First-principles data

According to GGA-PBEsol, AuBO2 [C2/m] (on the lattice of AgBO2) has an average distance from each atom to its closest neighbor of 1.637 Å and an average distance from the Au site to its 2 nearest neighbors of 2.127 Å.
At the HSE level, Cs₃TaS₄ [I-43m] shows an atomic volume of 38.4 Å^3/atom. Experimentally, Cs3TaS4 (Pnma) has a volume of 35.46 Å³/atom (153 K, diffraction).